Relaxed structures from a DFT study of W on As's site in As2Se3 (P21/c)

They can include metastable forms and reference structures, such as a clean host or a free molecule. Learned potentials proposed many of the starting structures, and made any amorphous part.

A periodic cell (As23Se36W, charge +1, atomic moments summing to 1.7 μB), relaxed in r2SCAN+rVV10 with forces of up to 0.21 eV/Å left:
60
Lattice="0 9.9959 0 0.1042 0 12.0943 12.9675 0 0.0064" pbc="T T T"
As 3.775 6.759 0.151
As 8.129 6.797 0.167
As 12.448 6.797 0.157
Se 4.421 8.816 1.188
Se 0.137 8.852 1.195
Se 8.76 8.855 1.206
Se 10.582 2.101 1.417
Se 6.235 2.022 1.478
Se 1.963 2.082 1.47
Se 2.259 5.939 1.879
Se 6.6 5.939 1.874
Se 10.919 5.969 1.868
As 5.982 8.044 2.872
As 1.684 8.058 2.877
As 10.348 8.089 2.863
As 0.519 3.075 3.148
As 9.16 3.132 3.08
As 4.857 3.05 3.205
Se 4.252 0.931 4.188
Se 12.712 0.958 4.232
Se 8.965 1.039 4.422
Se 0.265 7.043 4.585
Se 4.602 7.004 4.595
Se 8.94 7.116 4.6
Se 10.709 3.923 4.764
Se 2.029 3.802 4.87
Se 6.5 3.806 4.855
W 11.097 1.766 5.738
As 2.73 1.757 5.902
As 7.092 1.793 5.946
As 1.68 8.229 6.199
As 6.002 8.223 6.198
As 10.36 8.264 6.23
Se 2.324 6.17 7.233
Se 6.674 6.176 7.245
Se 11.024 6.184 7.225
Se 12.495 2.805 7.464
Se 8.589 2.893 7.517
Se 4.138 2.967 7.492
Se 0.185 9.073 7.934
Se 4.486 9.064 7.912
Se 8.836 9.067 7.95
As 3.889 6.948 8.909
As 8.226 6.943 8.932
As 12.575 6.947 8.933
As 2.756 1.972 9.239
As 11.317 1.798 9.338
As 7.053 1.918 9.258
Se 10.759 3.999 10.179
Se 2.177 4.094 10.223
Se 6.489 4.068 10.206
Se 2.494 7.981 10.626
Se 6.811 7.964 10.636
Se 11.153 7.984 10.628
Se 4.346 1.184 10.895
Se 13.016 1.17 10.941
Se 8.557 1.161 10.963
As 0.646 3.266 11.922
As 4.967 3.252 11.94
As 9.23 3.268 11.91

A periodic cell (As47Se72W, charge +1, atomic moments summing to 1.7 μB), relaxed in r2SCAN+rVV10:
120
Lattice="0.1042 9.9959 12.0943 -0.1042 9.9959 -12.0943 -12.9675 9.9959 -0.0064" pbc="T T T"
Se -2.494 12.052 -10.717
Se -6.456 15.901 -10.26
As -11.351 18.027 -9.253
As -3.886 13.106 -9.046
Se -0.329 10.87 -7.897
Se -4.126 11.018 -7.69
Se -12.776 17.031 -7.528
Se -8.438 16.999 -7.525
Se -2.312 13.858 -7.356
Se -6.542 13.815 -7.277
W -1.966 11.678 -6.401
As -10.338 21.739 -6.2
As -5.98 11.816 -6.142
As -2.7 8.336 -5.871
As -11.359 18.232 -5.922
As -7.045 18.233 -5.924
Se -2.035 6.256 -4.89
Se -2.067 16.139 -4.875
Se -10.719 16.181 -4.875
Se -6.397 16.187 -4.863
Se -0.63 12.73 -4.637
Se -4.508 12.935 -4.564
Se -8.887 12.974 -4.609
Se -8.952 22.971 -4.611
Se -4.246 9.108 -4.16
Se -12.845 19.088 -4.176
Se -8.561 19.079 -4.205
Se -4.209 19.061 -4.199
As -4.829 6.964 -3.199
As -0.471 6.972 -3.183
As -0.496 16.937 -3.203
As -9.146 16.964 -3.204
As -4.82 16.957 -3.193
As -10.296 11.96 -2.881
As -10.357 21.987 -2.872
As -6.03 21.953 -2.891
As -6.021 11.955 -2.821
As -1.814 11.769 -2.717
Se -2.27 4.101 -1.914
Se -2.332 13.975 -1.875
Se -10.887 14.078 -1.885
Se -6.58 14.098 -1.866
Se -10.923 24.1 -1.865
Se -6.238 7.969 -1.478
Se -1.894 7.987 -1.473
Se -10.549 17.973 -1.476
Se -6.22 17.984 -1.472
Se -1.904 17.961 -1.483
Se -0.105 1.194 -1.219
Se -8.714 11.191 -1.214
Se -0.075 11.159 -1.154
Se -8.789 21.184 -1.206
Se -4.449 21.183 -1.227
Se -4.539 11.166 -1.102
As -3.811 3.267 -0.227
As -12.417 13.24 -0.18
As -12.437 23.243 -0.152
As -8.119 23.238 -0.165
As -3.822 13.24 -0.1
As -8.107 13.252 -0.148
As -4.826 6.756 0.125
As -0.502 6.763 0.129
As -9.151 16.746 0.124
As -4.814 16.784 0.139
As -0.507 16.757 0.131
As -9.158 26.743 0.119
Se -8.5 8.803 1.164
Se -4.193 8.806 1.18
Se -12.818 18.799 1.183
Se -8.509 18.802 1.167
Se -4.16 18.842 1.176
Se -12.801 28.811 1.154
Se -11.01 12.029 1.438
Se -6.713 21.994 1.432
Se -6.729 12.026 1.471
Se -2.399 12.02 1.476
Se -11.021 22.035 1.451
Se -2.036 5.923 1.832
Se -10.662 15.897 1.845
Se -10.67 25.906 1.844
Se -6.316 15.931 1.866
Se -2.019 15.931 1.863
As -6.935 8.021 2.841
As -2.614 8.035 2.846
As -11.25 18.012 2.848
As -6.943 18.04 2.847
As -2.575 18.064 2.833
As -12.449 13.024 3.122
As -8.136 13.047 3.186
As -3.803 13.03 3.202
As -12.424 23.037 3.182
As -8.081 23.017 3.175
Se -8.738 10.919 4.165
Se -4.388 10.908 4.183
Se -0.044 10.919 4.176
Se -8.65 20.906 4.181
Se -4.028 7.031 4.566
Se -12.666 17.004 4.563
Se -8.338 17.016 4.57
Se -3.973 17.117 4.594
Se -10.956 13.778 4.846
Se -10.833 23.799 4.845
Se -6.565 13.802 4.861
Se -2.229 13.808 4.867
As -5.909 11.743 5.894
As -1.561 11.752 5.895
As -10.19 21.745 5.888
As -2.603 8.208 6.171
As -11.271 18.228 6.165
As -6.949 18.248 6.17
Se -10.616 16.174 7.207
Se -6.275 16.197 7.205
Se -4.515 12.972 7.492
Se -0.16 12.986 7.489
Se -12.787 19.058 7.888
Se -8.466 19.075 7.893
As -9.048 16.953 8.884
As -1.57 11.972 9.202
Se -6.508 14.078 10.204
Se -10.449 17.972 10.609

A periodic cell (As23Se36W, charge -3), relaxed in r2SCAN+rVV10 with forces of up to 0.19 eV/Å left:
60
Lattice="0 9.9959 0 0.1042 0 12.0943 12.9675 0 0.0064" pbc="T T T"
As 3.807 6.634 0.322
As 8.202 6.753 0.301
As 12.436 6.817 0.31
Se 0.287 8.902 1.212
Se 8.655 8.921 1.226
Se 10.653 2.249 1.326
Se 4.483 8.732 1.256
Se 6.278 1.983 1.412
Se 1.862 2.136 1.617
Se 2.224 5.926 2.043
Se 6.72 5.902 2.061
Se 10.926 6.19 2.126
As 10.404 8.445 2.86
As 9.179 3.344 2.954
As 6.023 8.025 2.978
As 1.673 8.089 3.019
As 4.763 2.958 3.08
As 0.437 3.144 3.282
Se 4.239 0.838 4.094
Se 8.904 1.169 4.128
Se 12.476 1.047 4.185
Se 4.62 6.977 4.681
Se 0.172 7.199 4.736
Se 6.326 3.761 4.767
Se 9.201 7.793 4.823
Se 2.142 3.777 4.882
Se 10.431 4.001 4.906
As 7.024 1.682 5.668
As 2.718 1.691 5.885
W 10.809 1.688 5.957
As 6.071 8.165 6.291
As 1.701 8.258 6.363
As 10.387 9.315 6.421
Se 12.822 2.6 7.244
Se 8.545 2.8 7.235
Se 2.357 6.113 7.277
Se 6.793 6.094 7.253
Se 11.032 6.339 7.301
Se 4.157 2.8 7.477
Se 4.562 8.929 8.046
Se 8.56 9.144 8.08
Se 0.401 9.005 8.212
As 11.203 1.708 8.615
As 8.392 6.887 8.923
As 3.935 6.778 8.971
As 12.512 6.781 9.005
As 7.111 1.789 9.133
As 2.629 1.785 9.302
Se 10.69 3.944 9.782
Se 6.491 3.963 10.077
Se 2.302 3.993 10.209
Se 6.836 7.734 10.724
Se 2.563 7.798 10.729
Se 0.335 1.11 10.84
Se 11.149 7.925 10.754
Se 4.357 1.052 10.889
Se 8.632 1.163 10.862
As 9.356 3.32 11.671
As 4.992 3.146 11.831
As 0.634 3.147 11.866

A periodic cell (As47Se72W, charge -2, atomic moments summing to 0.8 μB), relaxed in r2SCAN+rVV10:
120
Lattice="0.1042 9.9959 12.0943 -0.1042 9.9959 -12.0943 -12.9675 9.9959 -0.0064" pbc="T T T"
Se -2.563 12.191 -10.704
Se -6.458 15.932 -10.197
As -11.402 18.064 -9.177
As -4.008 13.321 -9.056
Se -0.561 10.846 -8.029
Se -4.276 11.113 -7.949
Se -8.441 17.047 -7.495
Se -12.867 17.134 -7.431
Se -6.672 13.803 -7.268
Se -2.546 13.834 -7.232
W -2.181 11.479 -6.412
As -5.998 11.739 -6.266
As -10.459 21.741 -6.249
As -7.029 18.254 -5.899
As -2.678 9.188 -5.782
As -11.379 18.305 -5.836
Se -10.683 16.192 -4.889
Se -6.353 16.188 -4.878
Se -2.04 16.162 -4.87
Se -2.096 6.411 -4.824
Se -0.569 12.536 -4.769
Se -4.51 12.87 -4.696
Se -8.937 12.909 -4.619
Se -9.052 22.912 -4.616
Se -4.178 19.072 -4.152
Se -4.453 9.234 -4.09
Se -8.508 19.057 -4.143
Se -12.666 19.056 -3.969
As -4.683 6.99 -3.258
As -0.526 6.853 -3.188
As -9.127 16.918 -3.196
As -0.484 16.95 -3.18
As -4.798 16.95 -3.183
As -1.799 11.748 -2.871
As -10.354 11.943 -2.865
As -5.99 11.905 -2.89
As -10.475 21.95 -2.872
As -6.118 21.957 -2.882
Se -2.39 4.137 -1.975
Se -2.333 13.967 -1.978
Se -6.589 14.072 -1.95
Se -10.936 14.082 -1.929
Se -11.003 24.088 -1.889
Se -6.234 7.891 -1.451
Se -10.515 17.924 -1.454
Se -6.215 17.952 -1.465
Se -1.89 17.97 -1.455
Se -1.89 7.956 -1.431
Se -0.181 1.254 -1.2
Se -8.744 11.186 -1.222
Se -0.133 11.155 -1.158
Se -8.874 21.177 -1.192
Se -4.522 21.223 -1.226
Se -4.514 11.189 -1.133
As -3.873 3.323 -0.23
As -12.473 13.307 -0.17
As -8.106 13.263 -0.213
As -3.831 13.293 -0.186
As -8.223 23.247 -0.179
As -12.544 23.254 -0.182
As -4.833 6.747 0.146
As -0.5 6.783 0.166
As -9.099 16.73 0.157
As -0.523 16.745 0.185
As -4.762 16.804 0.164
As -9.171 26.731 0.189
Se -4.196 18.906 1.147
Se -12.762 28.816 1.134
Se -8.556 8.818 1.195
Se -4.221 8.82 1.19
Se -12.773 18.828 1.204
Se -8.453 18.794 1.189
Se -6.753 12.054 1.442
Se -6.781 22.045 1.432
Se -11.141 12.086 1.454
Se -2.439 12.103 1.461
Se -11.121 22.089 1.456
Se -1.981 5.96 1.927
Se -10.631 15.9 1.871
Se -6.239 15.938 1.905
Se -10.692 25.928 1.933
Se -2.051 16.045 1.953
As -6.954 8.064 2.848
As -2.621 8.093 2.846
As -2.534 18.258 2.828
As -11.212 18.023 2.861
As -6.868 18.05 2.881
As -8.211 13.046 3.153
As -12.576 13.066 3.179
As -3.854 13.107 3.193
As -8.181 23.04 3.167
As -12.501 23.104 3.19
Se -8.814 10.92 4.121
Se -0.175 10.985 4.147
Se -8.774 20.911 4.14
Se -4.441 10.971 4.156
Se -4.028 7.112 4.587
Se -12.652 17.046 4.583
Se -8.286 17.032 4.593
Se -3.834 17.586 4.706
Se -10.987 13.81 4.819
Se -6.656 13.819 4.848
Se -2.306 13.906 4.89
Se -10.9 23.816 4.863
As -5.99 11.758 5.872
As -1.648 11.825 5.902
As -10.275 21.735 5.879
As -2.585 8.243 6.195
As -11.24 18.236 6.194
As -6.873 18.251 6.213
Se -10.622 16.165 7.226
Se -6.208 16.181 7.209
Se -4.606 12.973 7.489
Se -0.192 12.963 7.488
Se -8.433 19.046 7.936
Se -12.745 19.074 7.929
As -9.03 16.922 8.898
As -1.635 12 9.206
Se -6.636 14.088 10.175
Se -10.442 17.928 10.633

A periodic cell (As23Se36W, charge -2, atomic moments summing to 0.9 μB), relaxed in r2SCAN+rVV10 with forces of up to 0.10 eV/Å left:
60
Lattice="0 9.9959 0 0.1042 0 12.0943 12.9675 0 0.0064" pbc="T T T"
As 4.698 3.236 0.006
As 3.755 6.772 0.146
As 12.374 6.891 0.085
As 8.061 6.802 0.159
Se 4.426 8.809 1.223
Se 0.065 8.916 1.189
Se 8.649 8.863 1.249
Se 1.994 1.975 1.451
Se 6.212 2.033 1.519
Se 10.662 2.108 1.479
Se 10.848 5.992 1.703
Se 2.196 5.959 1.834
Se 6.549 5.888 1.863
As 1.648 8.101 2.82
As 5.962 7.975 2.908
As 10.211 8.037 2.892
As 0.518 2.87 3.191
As 4.914 2.917 3.367
As 9.599 3.301 3.396
Se 12.588 0.833 4.208
Se 4.253 0.776 4.29
Se 11.284 4.456 4.601
Se 4.581 6.905 4.613
Se 8.822 6.897 4.57
Se 0.299 7.058 4.558
Se 9.12 0.492 4.701
Se 6.633 3.509 4.946
Se 2.046 3.671 4.889
W 10.834 2.248 5.411
As 2.721 1.667 5.981
As 7.284 1.465 6.088
As 6.042 8.087 6.204
As 10.212 8.137 6.18
As 1.634 8.264 6.199
Se 9.08 2.692 7.12
Se 2.271 6.184 7.238
Se 12.516 2.783 7.31
Se 6.625 6.018 7.304
Se 10.805 6.043 7.354
Se 4.152 2.894 7.547
Se 12.972 9.042 7.823
Se 4.538 9.001 7.899
Se 8.712 8.95 7.922
As 3.863 6.914 8.907
As 12.407 6.934 8.893
As 8.184 6.837 8.975
As 11.249 1.983 9.226
As 2.688 1.987 9.289
As 6.923 2.007 9.383
Se 2.139 4.104 10.283
Se 6.382 4.083 10.304
Se 10.825 4.135 10.265
Se 2.483 7.989 10.61
Se 6.76 7.975 10.637
Se 11.057 8.07 10.586
Se 12.971 1.19 10.82
Se 4.244 1.205 10.975
Se 8.577 1.267 10.986
As 0.591 3.179 11.98
As 9.33 3.299 12.028

A periodic cell (As23Se36W, atomic moments summing to 0.8 μB), relaxed in r2SCAN+rVV10 with forces of up to 0.17 eV/Å left:
60
Lattice="0 9.9959 0 0.1042 0 12.0943 12.9675 0 0.0064" pbc="T T T"
As 3.833 6.731 0.186
As 8.208 6.788 0.19
As 12.496 6.751 0.201
Se 0.244 8.823 1.163
Se 4.479 8.813 1.173
Se 8.823 8.883 1.162
Se 6.274 2.112 1.439
Se 10.575 2.182 1.394
Se 1.965 2.104 1.466
Se 2.317 5.92 1.923
Se 6.698 5.969 1.927
Se 10.96 6.014 1.964
As 10.473 8.219 2.814
As 1.741 8.049 2.905
As 6.051 8.092 2.864
As 9.202 3.324 3.071
As 0.458 3.024 3.152
As 4.885 3.123 3.182
Se 12.738 0.774 4.109
Se 4.308 0.97 4.116
Se 8.85 1.092 4.194
Se 4.671 7.045 4.593
Se 0.275 7.101 4.616
Se 9.104 7.469 4.665
Se 1.961 3.735 4.879
Se 10.718 3.727 4.88
Se 6.514 3.835 4.855
W 11.001 1.314 5.614
As 2.776 1.705 5.861
As 7.123 1.763 5.858
As 1.741 8.245 6.238
As 6.064 8.259 6.208
As 10.371 8.849 6.282
Se 11.062 6.504 7.134
Se 2.438 6.153 7.186
Se 6.78 6.209 7.221
Se 12.398 2.451 7.328
Se 4.178 2.937 7.442
Se 8.642 2.803 7.462
Se 4.545 9.043 7.946
Se 8.752 9.186 8.033
Se 0.404 9.011 8.104
As 3.961 6.904 8.91
As 12.592 6.857 8.917
As 8.345 6.96 8.908
As 7.067 1.922 9.212
As 2.782 1.965 9.205
As 11.299 1.674 9.353
Se 10.805 3.939 10.062
Se 6.494 4.093 10.118
Se 2.187 4.094 10.16
Se 2.543 7.91 10.636
Se 6.88 7.912 10.642
Se 11.213 7.917 10.658
Se 0.102 1.15 10.92
Se 4.359 1.206 10.885
Se 8.523 1.221 10.984
As 0.668 3.263 11.887
As 4.99 3.297 11.883
As 9.274 3.338 11.858

A periodic cell (As23Se36W, charge +2, atomic moments summing to 0.8 μB), relaxed in r2SCAN+rVV10 with forces of up to 0.10 eV/Å left:
60
Lattice="0 9.9959 0 0.1042 0 12.0943 12.9675 0 0.0064" pbc="T T T"
As 12.411 6.823 0.134
As 3.688 6.793 0.159
As 8.07 6.821 0.179
Se 4.353 8.817 1.23
Se 0.023 8.864 1.228
Se 8.7 8.859 1.241
Se 2.104 2.06 1.449
Se 10.638 2.107 1.361
Se 6.337 2.075 1.564
Se 10.823 5.95 1.774
Se 6.533 5.912 1.87
Se 2.171 5.96 1.881
As 5.914 8.008 2.893
As 10.287 8.035 2.87
As 1.591 8.074 2.891
As 9.241 3.069 3.042
As 0.644 3.036 3.17
As 4.978 3.08 3.35
Se 12.608 1.041 4.149
Se 4.349 0.904 4.195
Se 9.136 0.956 4.3
Se 10.888 4.307 4.588
Se 0.207 7.02 4.6
Se 4.542 6.96 4.617
Se 8.844 7.086 4.608
Se 2.13 3.774 4.897
Se 6.684 3.688 4.981
W 10.948 2.262 5.632
As 7.28 1.579 5.921
As 2.788 1.691 5.884
As 1.602 8.22 6.207
As 5.961 8.169 6.208
As 10.309 8.194 6.241
Se 9.038 2.531 7.295
Se 6.577 6.141 7.31
Se 10.908 6.124 7.285
Se 2.276 6.181 7.268
Se 12.557 2.554 7.399
Se 4.204 2.933 7.467
Se 13.033 9.032 7.923
Se 4.432 9.091 7.898
Se 8.778 9.018 7.962
As 12.511 6.923 8.946
As 3.822 7 8.941
As 8.158 6.922 8.964
As 2.907 1.952 9.243
As 11.31 1.848 9.436
As 6.849 1.931 9.462
Se 2.34 4.062 10.231
Se 10.813 4.075 10.212
Se 6.535 4.172 10.3
Se 2.42 8.044 10.649
Se 11.096 7.997 10.624
Se 6.759 7.998 10.658
Se 4.717 1.227 10.828
Se 0.11 1.214 10.933
Se 8.541 1.219 11
As 0.782 3.281 11.94
As 9.243 3.355 11.911
As 5.047 3.333 12.085

A periodic cell (As47Se72W, charge +2, atomic moments summing to 0.8 μB), relaxed in r2SCAN+rVV10:
120
Lattice="0.1042 9.9959 12.0943 -0.1042 9.9959 -12.0943 -12.9675 9.9959 -0.0064" pbc="T T T"
Se -2.387 12.018 -10.758
Se -6.43 15.894 -10.275
As -11.358 18 -9.243
As -3.819 13.008 -9.127
Se -0.537 10.979 -7.909
Se -3.996 10.949 -7.787
Se -2.137 14.262 -7.58
Se -8.405 16.948 -7.522
Se -12.748 16.962 -7.523
Se -6.438 13.732 -7.253
W -2.178 12.257 -6.456
As -5.848 11.684 -6.201
As -10.31 21.683 -6.165
As -2.657 8.22 -5.895
As -11.341 18.193 -5.938
As -7.008 18.173 -5.925
Se -2.039 6.164 -4.857
Se -4.105 12.729 -4.877
Se -10.696 16.145 -4.875
Se -2.066 16.135 -4.857
Se -6.345 16.143 -4.828
Se -0.587 12.509 -4.676
Se -8.868 12.962 -4.65
Se -8.906 22.923 -4.588
Se -4.196 9.067 -4.187
Se -12.829 19.036 -4.207
Se -8.517 19.047 -4.212
Se -4.167 19.06 -4.213
As -0.443 6.93 -3.207
As -4.807 6.954 -3.203
As -9.125 16.941 -3.213
As -0.46 16.93 -3.2
As -4.768 16.968 -3.18
As -10.208 11.955 -2.913
As -5.95 21.931 -2.874
As -10.304 21.955 -2.839
As -1.86 11.84 -2.65
As -6.248 11.946 -2.634
Se -2.144 4.08 -1.937
Se -10.889 24.082 -1.869
Se -10.767 14.025 -1.841
Se -2.345 14.043 -1.808
Se -6.601 14.178 -1.77
Se -6.223 7.976 -1.492
Se -1.853 7.986 -1.507
Se -1.867 17.946 -1.48
Se -10.525 17.959 -1.485
Se -6.173 17.997 -1.462
Se -8.367 11.199 -1.348
Se -12.974 11.142 -1.226
Se -0.081 11.179 -1.174
Se -8.718 21.17 -1.18
Se -4.337 21.185 -1.222
Se -4.602 11.182 -1.072
As -3.707 3.287 -0.266
As -12.324 13.178 -0.15
As -8.048 23.238 -0.162
As -3.857 13.268 -0.059
As -12.396 23.241 -0.143
As -8.055 13.269 -0.013
As -4.81 6.766 0.105
As -0.448 6.781 0.076
As -9.134 16.722 0.107
As -0.479 16.718 0.131
As -4.774 16.77 0.137
As -9.152 26.747 0.112
Se -8.505 8.795 1.186
Se -4.19 8.812 1.18
Se -12.785 18.798 1.177
Se -8.493 18.763 1.175
Se -4.123 18.803 1.206
Se -12.832 28.772 1.184
Se -10.968 22.019 1.429
Se -6.594 22.015 1.437
Se -10.952 11.924 1.457
Se -6.679 12.021 1.544
Se -2.402 12.024 1.46
Se -2.03 5.935 1.732
Se -10.635 15.862 1.831
Se -1.994 15.857 1.845
Se -10.65 25.892 1.836
Se -6.283 15.881 1.853
As -6.922 8.002 2.845
As -2.587 8.029 2.808
As -11.21 17.983 2.829
As -6.916 17.984 2.841
As -2.541 17.975 2.855
As -12.377 12.944 3.163
As -3.749 13.018 3.244
As -12.368 23.008 3.167
As -7.994 23.001 3.196
As -8.114 13.029 3.27
Se -12.929 20.874 4.147
Se -8.705 10.876 4.194
Se -4.35 10.889 4.197
Se -8.579 20.869 4.156
Se -4.004 7.036 4.553
Se -12.628 16.985 4.556
Se -8.307 16.978 4.577
Se -3.967 17.013 4.596
Se -10.759 23.764 4.816
Se -10.888 13.733 4.883
Se -6.517 13.773 4.912
Se -2.118 13.755 4.871
As -10.152 21.688 5.837
As -5.852 11.705 5.93
As -1.455 11.697 5.898
As -2.564 8.205 6.159
As -11.236 18.209 6.157
As -6.903 18.213 6.16
Se -10.58 16.17 7.226
Se -6.293 16.174 7.239
Se -4.436 12.93 7.497
Se -0.028 12.921 7.486
Se -12.757 19.042 7.877
Se -8.438 19.1 7.869
As -9.023 16.992 8.897
As -1.466 11.934 9.2
Se -6.446 14.06 10.2
Se -10.437 18.008 10.619

A periodic cell (As23Se36W, charge +3), relaxed in HSE06:
60
Lattice="0 9.9959 0 0.1042 0 12.0943 12.9675 0 0.0064" pbc="T T T"
As 3.743 6.745 0.149
As 12.469 6.827 0.127
As 8.123 6.845 0.156
Se 0.127 8.838 1.216
Se 4.393 8.761 1.218
Se 8.753 8.864 1.235
Se 10.519 2.143 1.385
Se 1.944 2.051 1.464
Se 6.328 2.098 1.587
Se 2.216 5.929 1.849
Se 6.607 5.942 1.833
Se 10.869 5.989 1.761
As 1.672 8.018 2.876
As 5.968 8.001 2.881
As 10.339 8.055 2.852
As 0.528 3.04 3.144
As 9.19 3.152 3.069
As 4.91 3.061 3.332
Se 4.295 0.909 4.201
Se 12.439 1.062 4.183
Se 9.056 1.053 4.315
Se 10.951 4.35 4.566
Se 0.271 7.019 4.584
Se 4.633 6.952 4.608
Se 8.94 7.096 4.598
Se 2.027 3.711 4.882
Se 6.56 3.702 4.981
W 10.923 2.322 5.627
As 2.709 1.639 5.861
As 7.213 1.621 5.912
As 6.023 8.145 6.211
As 1.691 8.155 6.201
As 10.371 8.212 6.229
Se 8.98 2.617 7.214
Se 2.333 6.128 7.262
Se 6.69 6.141 7.302
Se 10.972 6.164 7.273
Se 12.34 2.748 7.453
Se 4.085 2.854 7.468
Se 0.181 9.031 7.881
Se 4.476 9.019 7.882
Se 8.838 9.044 7.917
As 3.884 6.938 8.92
As 8.239 6.967 8.944
As 12.58 6.955 8.914
As 2.88 1.843 9.274
As 11.125 1.797 9.469
As 6.794 1.956 9.46
Se 10.704 4.032 10.217
Se 2.301 3.924 10.271
Se 6.449 4.171 10.327
Se 2.494 7.961 10.627
Se 6.823 7.994 10.628
Se 11.181 7.991 10.6
Se 4.79 1.186 10.77
Se 12.902 1.167 10.922
Se 8.471 1.222 11.029
As 0.665 3.218 11.916
As 9.139 3.359 11.915
As 5.027 3.276 12.08

A periodic cell (As23Se36W, charge +2, net moment 1 μB), relaxed in HSE06 with forces of up to 0.11 eV/Å left:
60
Lattice="0 9.9959 0 0.1042 0 12.0943 12.9675 0 0.0064" pbc="T T T"
As 12.456 6.82 0.14
As 3.744 6.752 0.161
As 8.127 6.848 0.167
Se 0.119 8.844 1.208
Se 4.395 8.779 1.213
Se 8.749 8.88 1.222
Se 10.541 2.156 1.372
Se 1.979 2.067 1.474
Se 6.282 2.114 1.557
Se 6.611 5.947 1.844
Se 10.859 6.009 1.778
Se 2.219 5.937 1.858
As 10.346 8.096 2.843
As 1.657 8.031 2.874
As 5.968 8.016 2.87
As 9.165 3.116 3.057
As 0.541 3.044 3.182
As 4.89 3.07 3.32
Se 12.459 1.095 4.145
Se 4.304 0.91 4.183
Se 9.013 1.012 4.299
Se 10.801 4.346 4.572
Se 0.263 7.02 4.58
Se 4.633 6.977 4.603
Se 8.929 7.182 4.599
Se 2.068 3.732 4.893
Se 6.558 3.717 4.956
W 10.805 2.306 5.629
As 7.193 1.639 5.901
As 2.74 1.661 5.86
As 1.669 8.169 6.198
As 6.015 8.168 6.213
As 10.38 8.245 6.245
Se 8.916 2.6 7.293
Se 2.33 6.142 7.255
Se 6.684 6.162 7.296
Se 10.954 6.174 7.264
Se 12.419 2.472 7.406
Se 4.125 2.865 7.471
Se 0.166 8.992 7.906
Se 4.469 9.025 7.889
Se 8.833 9.038 7.939
As 3.877 6.939 8.919
As 12.564 6.908 8.921
As 8.238 6.955 8.95
As 2.876 1.881 9.263
As 11.194 1.844 9.43
As 6.804 1.915 9.465
Se 10.732 4.053 10.219
Se 2.306 3.97 10.254
Se 6.46 4.15 10.28
Se 2.488 7.953 10.631
Se 6.82 7.986 10.633
Se 11.182 7.978 10.603
Se 4.71 1.215 10.813
Se 12.963 1.202 10.924
Se 8.457 1.233 11.04
As 0.704 3.241 11.926
As 9.16 3.365 11.905
As 5.009 3.311 12.046

A periodic cell (As23Se36W, charge +1, net moment 2 μB), relaxed in HSE06:
60
Lattice="0 9.9959 0 0.1042 0 12.0943 12.9675 0 0.0064" pbc="T T T"
As 12.375 6.829 0.148
As 3.696 6.786 0.192
As 8.081 6.816 0.203
Se 4.366 8.809 1.24
Se 0.019 8.854 1.228
Se 8.673 8.864 1.244
Se 10.621 2.172 1.28
Se 2.102 2.087 1.478
Se 6.279 2.071 1.557
Se 10.812 6.003 1.807
Se 6.545 5.939 1.879
Se 2.163 5.977 1.883
As 9.248 3.193 2.943
As 5.922 8.018 2.9
As 1.577 8.076 2.887
As 10.262 8.081 2.879
As 0.581 2.931 3.221
As 4.978 3.064 3.361
Se 4.299 0.936 4.229
Se 9.174 1.072 4.167
Se 12.722 0.924 4.26
Se 10.888 4.096 4.521
Se 4.564 6.996 4.626
Se 0.211 7.056 4.609
Se 8.869 7.104 4.614
Se 2.084 3.779 4.882
Se 6.696 3.661 4.957
As 7.384 1.549 5.791
W 11.027 2.113 5.75
As 2.738 1.735 5.902
As 1.592 8.244 6.221
As 5.974 8.162 6.233
As 10.271 8.231 6.256
Se 9.054 2.389 7.313
Se 6.567 6.132 7.315
Se 2.253 6.214 7.278
Se 10.924 6.174 7.257
Se 12.688 2.792 7.5
Se 4.155 2.959 7.474
Se 4.439 9.059 7.906
Se 13.028 9.052 7.924
Se 8.737 8.975 7.978
As 12.481 6.947 8.931
As 3.817 6.983 8.94
As 8.157 6.875 8.96
As 2.87 1.991 9.244
As 11.447 1.881 9.346
As 6.796 1.925 9.45
Se 10.797 4.04 10.165
Se 2.377 4.064 10.299
Se 6.475 4.15 10.302
Se 11.093 7.995 10.626
Se 6.773 7.931 10.657
Se 2.447 7.999 10.665
Se 4.7 1.241 10.794
Se 0.16 1.242 10.944
Se 8.472 1.211 10.979
As 9.233 3.325 11.837
As 0.795 3.278 11.976
As 5.017 3.301 12.078

A periodic cell (As23Se36W, net moment 1 μB), relaxed in HSE06 with forces of up to 0.11 eV/Å left:
60
Lattice="0 9.9959 0 0.1042 0 12.0943 12.9675 0 0.0064" pbc="T T T"
As 4.824 3.274 0.011
As 9.142 3.329 0.008
As 3.739 6.775 0.148
As 12.398 6.891 0.096
As 8.082 6.796 0.171
Se 4.439 8.787 1.208
Se 0.043 8.908 1.197
Se 8.665 8.823 1.267
Se 1.998 2.028 1.404
Se 6.224 2.064 1.549
Se 10.558 2.133 1.555
Se 10.872 5.978 1.711
Se 6.554 5.89 1.841
Se 2.184 6.01 1.833
As 1.641 8.128 2.815
As 5.965 7.96 2.886
As 10.24 7.986 2.884
As 0.476 2.866 3.186
As 4.879 2.962 3.358
As 9.621 3.392 3.454
Se 4.202 0.823 4.212
Se 12.463 0.921 4.193
Se 9.044 0.519 4.624
Se 11.437 4.354 4.621
Se 4.579 6.944 4.597
Se 8.898 6.87 4.581
Se 0.302 7.108 4.553
Se 6.597 3.462 4.946
Se 2.011 3.684 4.853
W 10.705 2.249 5.499
As 2.689 1.666 5.899
As 7.246 1.385 5.969
As 6.033 8.079 6.193
As 10.255 8.093 6.199
As 1.638 8.255 6.213
Se 8.892 2.648 7.206
Se 2.272 6.201 7.24
Se 6.634 6.059 7.297
Se 10.859 6.066 7.341
Se 12.385 2.762 7.378
Se 4.121 2.894 7.451
Se 12.987 9.003 7.846
Se 8.733 8.943 7.889
Se 4.528 9.001 7.877
As 3.852 6.938 8.9
As 12.456 6.925 8.913
As 8.198 6.87 8.95
As 2.828 1.956 9.238
As 11.207 1.924 9.287
As 6.828 1.994 9.543
Se 2.266 4.017 10.272
Se 10.71 4.047 10.313
Se 6.418 4.192 10.394
Se 6.787 7.936 10.629
Se 2.507 7.994 10.617
Se 11.085 8.025 10.583
Se 4.653 1.237 10.784
Se 12.978 1.202 10.794
Se 8.457 1.264 11.102
As 0.648 3.187 11.913
